Al1 As4 Ga3 in Pm, +2% biaxial strain parallel to (001); PET-MAD-S 1.6 (machine-learned potential); volume per atom: 23.6 A^3/atom
hexagonal ZnS; PW91; computed band gap: 2.04 eV; vs experiment: band gap 3.91 eV (2H, 2 K, gap at Gamma)
Ba1 F4 Ni1 in Cmc2_1; LAK (remark: doubtful); m_e*: 1.92 mₑ
α-CoSO4; r2SCAN meta-GGA; lattice parameter a: 5.184 Å; unit cell dimension b: 7.860 Å; c: 6.499 Å; theoretical density: 3.888 g cm⁻³; mean nearest-neighbor separation: 1.561 Å; minimum first-shell distance around S: 1.458 Å; vs experiment: a = 5.198 Å (298 K, powder X-ray diffraction, on the paper's own axes), density 3.86 g/cm³ (α, 298 K, crystallographic)